DFT-PBEsol predicts that orthorhombic W₂Re (Cmmm, #65) has a volume of 15.3 Å³/atom.
DFT-r2SCAN gives TiS2 (C2/m) a volume of 19.4 Å³/atom. Measurements on TiS2 (P-3m1) find a volume of 19.14 Å³/atom (diffraction).
AM05 gives cubic Sc₂ZnIn (Fm3̄m, #225) a volume of 20.0 Å³/atom.
PET-MAD-S 1.6 (machine-learned potential) predicts that monoclinic ordered Ta₀.₅Nb₀.₅As₀.₅P₀.₅ (Cm, #8) has a volume of 16.7 Å³/atom.
r2SCAN-L gives tetragonal Mg₃SnS₄ (P4/mmm, #123) a volume of 19.4 Å³/atom.
HISS predicts that monoclinic Pb₂ZnSnSe₄ (P2/m, #10) has a volume of 25.9 Å³/atom.
optPBE-vdW gives cubic YPt₅ (F4̄3m, #216) a volume of 18.0 Å³/atom.
DFT-PBEsol predicts that Ti3W2Al (P4/mmm) has a volume of 15.7 Å³/atom.
DFT-PBEsol predicts that hexagonal HfAu₅ (P6̄2m, #189) has a volume of 17.4 Å³/atom.
PET-MAD-S 1.6 (machine-learned potential) predicts that monoclinic ordered SrZn₂Al₀.₅In₀.₅Si (C2, #5) has a volume of 20.3 Å³/atom.
DFT-PBEsol gives wurtzite CdS (P6₃mc, #186) (under an applied pressure of 3 GPa) a volume of 23.8 Å³/atom. Experimentally, CdS (P63mc) at ambient pressure has a volume of 25.12 Å³/atom (diffraction).
rVV10 gives trigonal BiTeF (P3m1, #156) a volume of 25.8 Å³/atom.
DFT-r2SCAN predicts that L12 TiPd₃ has a volume of 14.7 Å³/atom. Measurements on TiPd3 (Pm-3m) find a volume of 13.94 Å³/atom (diffraction).
PET-OMAD-S+D3(BJ) (machine-learned potential) gives delafossite YCuO₂ (R3̄m, #166) a volume of 14.8 Å³/atom.
WC predicts that trigonal NaInSnF₆ (P312, #149) has a volume of 17.9 Å³/atom.
DFT-PBEsol predicts that cubic NbIrSi (F4̄3m, #216) has a volume of 17.0 Å³/atom. In the lab, NbIrSi (Pnma) shows a volume of 14.76 Å³/atom (diffraction).